W2Mo2S5Se3 in Pm, +2.4% uniaxial strain along [100] | HSE06@PBE | calculated direct band gap: 1.769 eV
Li₂AgAl₃O₆ in C2/m | PW91 | CBM effective mass: 0.45 m0
TiIrO3 in R3 | LAK | net magnetization: 0.00 μB per atom
WMoS4 in P-3m1, -2% biaxial strain in the (0001) plane | PBEsol | calculated band gap: 0.78 eV; vs measured: unstrained WMoS4 (alloy, P63/mmc): band gap = 1.4 eV (photoluminescence at ambient conditions)
HfGeS₃Se in P3m1 | PET-MAD-S 1.6+D3(BJ) (machine-learned potential) | lowest zone-centre optic mode frequency (negative when imaginary): 23.04 cm^-1
AuAg₂Sb in P6̄m2 | MACE-MPA-0 (machine-learned potential) | heat of formation: 0.11 eV atom⁻¹
Pt10AuAlP2 in Pmmm | PBE | heat of formation: -0.39 eV atom⁻¹
Ni₅Ge₃ in C2/c, uniaxial strain ε = +2% along [001] | PBEsol | cell volume per atom: 12.1 Å^3/atom
Ba₂TiSnO₆ in Pmm2, under biaxial strain of +0.5% in the (010) plane | PBEsol | longest center-to-vertex distance in the Sn coordination polyhedron: 2.079 Å | out-of-plane strain ε⊥ for the (010) orientation: -0.315 %
Ba₂ZrSnO₆ in P4/mmm, uniaxial strain ε = -0.5% along [100] | PBEsol | strain energy: 0.357 meV/atom | uniaxial stress σ (positive in tension): -1.363 GPa
Gd2SeP in R-3m | r2SCAN | calculated band gap: 0.00 eV
C3Si7 in Imm2 | SevenNet-0 (machine-learned potential) | isotropic shear modulus μ (Hill approximation): 54.51 GPa | Hill Young's modulus EH: 144.1 GPa
K2AgAlCl6 in Fm-3m | GLLB-SC | calculated direct band gap: 4.438 eV
chromium(III) nitride in I4/mmm | r2SCAN | electronic DOS in a window of about ±0.4 eV centered on the Fermi energy: 0.163 states/eV per atom | largest local magnetic moment (spin contribution): 2.514 Bohr magnetons; vs measured: CrN (orthorhombic, Pnma): ordered moment = 2.4 μB (for Cr)
Na₂TaNbO₆ in P4/m | PBEsol | calculated direct band gap: 2.262 eV
Al₃AsSb₂ in P3m1 | PBEsol | theoretical density: 4.072 g/cc | mean NN distance: 2.564 Å | unit cell dimension a: 4.248 Å | lattice parameter c: 10.42 Å | average Al-site bond length (4 nearest neighbors): 2.604 Å
MgZnSe2 in P3m1 | PET-OMat-S (machine-learned potential) | isotropic shear modulus μ (Hill approximation): 19.58 GPa | Hill Young's modulus EH: 51.82 GPa | elastic stiffness coefficient c11: 76.26 GPa | elastic stiffness coefficient c12: 37.64 GPa | elastic stiffness coefficient c13: 30.70 GPa | elastic stiffness coefficient c33: 88.91 GPa
CaCdTe2Se8 in I-4, at 4 GPa | PBE | electronic DOS in a window of about ±0.4 eV centered on the Fermi energy: 0.460 states/eV per atom
GeHfN2 in R-3m | SevenNet-l3i5 (machine-learned potential) | lowest zone-centre optic mode frequency (negative when imaginary): -168.6 cm^-1
MnFePtCo₉ in P3m1, under biaxial strain of +2% in the (0001) plane | PBE | electronic DOS in a window of about ±0.4 eV centered on the Fermi energy: 1.275 states/eV per atom | spin polarisation in the vicinity of the Fermi level: -54.19 % | largest local magnetic moment (spin contribution): 3.128 Bohr magnetons | strain energy: 10.30 meV/atom | average in-plane stress (tensile positive): 6.792 GPa
Ga4NP3 in R3m | r2SCAN | calculated band gap: 0.00 eV
Ta₃Si in P4₂/n | BLYP | calculated band gap: 0.00 eV; vs measured: Ta3Si (A15, Pm-3n): band gap = 0 eV (a metal, no gap)
WVSe₄ in P2₁/c, collinear AFM, moments changing sign from one (001) plane to the next | PBEsol | net magnetization: 0.00 μB per atom
vanadium(V) sulfide in I4/mmm | PBEsol (remark: doubtful: it includes the strain energy of another functional's geometry) | heat of formation: -0.36 eV atom⁻¹